compound  symmetry  case  functional  remark  highest zone-center phonon frequency [cm⁻¹]  expt.
As2 Ga1 In2 P1  I-4m2, no. 119  -  PBE  without LO-TO splitting  296  -
Al3 As4 In2 P1  Cm, no. 8  -  PBE  without LO-TO splitting  401  -
ordered Ge0.25Si0.75  R3m, no. 160  -  PET-OMAD-S (machine-learned potential)  without LO-TO splitting  488  Ge0.25Si0.75 (diamond-type random alloy, Fd-3m): highest zone-centre phonon 502 cm⁻¹ (film, 300 K, Raman scattering)
Nb4CP3  Pmmm  -  SevenNet-0 (machine-learned potential)  without LO-TO splitting  468  -
α-tungsten disilicide  -  under uniaxial strain of +2% in the [001] direction, other dimensions fixed  PBEsol  without LO-TO splitting  416  WSi2 (I4/mmm): highest zone-centre phonon 450 cm⁻¹ (film, Raman scattering)
tungsten disulfide  P6_3/mmc, no. 194  -  LDA+SOC  without LO-TO splitting  441  highest zone-centre phonon 438.3 cm⁻¹ (powder, 300 K, infrared reflectance)
germanium carbide  P3m1, no. 156  -1.5% equibiaxial strain in (0001)  r2SCAN  without LO-TO splitting  798  -
ordered Cd0.5Zn0.5Te  P3m1, no. 156  -  LDA  without LO-TO splitting  186  -
D022 titanium trialuminide  I4/mmm, no. 139  -  PBEsol  without LO-TO splitting  349  -
ordered FeAs0.5Sb0.5  Amm2, no. 38  -  PET-OMat-S (machine-learned potential)  without LO-TO splitting  271  -
La4Y2O9  R3  -1% biaxial strain in the (0001) plane  PBEsol  without LO-TO splitting  553  -
spinel cadmium chromium sulfide  -  -  MACE-MPA-0 (machine-learned potential)  without LO-TO splitting  351  highest zone-centre phonon 396 cm⁻¹ (cubic spinel, single crystal, Raman scattering)
La2O3  P-3m1  -1.2% biaxial strain in the (10-10) plane  LDA  without LO-TO splitting  452  unstrained La2O3 (P-3m1): highest zone-centre phonon 408 cm⁻¹ (single crystal, Raman spectroscopy)
Al3 As1 N1 Sb1  P3m1, no. 156  -  PBEsol  without LO-TO splitting  655  -
carbon  -  2D form, uniaxially strained by +3% along a shortest lattice vector, transverse dimensions unchanged  PBE  without LO-TO splitting  1502  -
VWO5  Amm2  -  SevenNet-0 (machine-learned potential)  without LO-TO splitting  742  -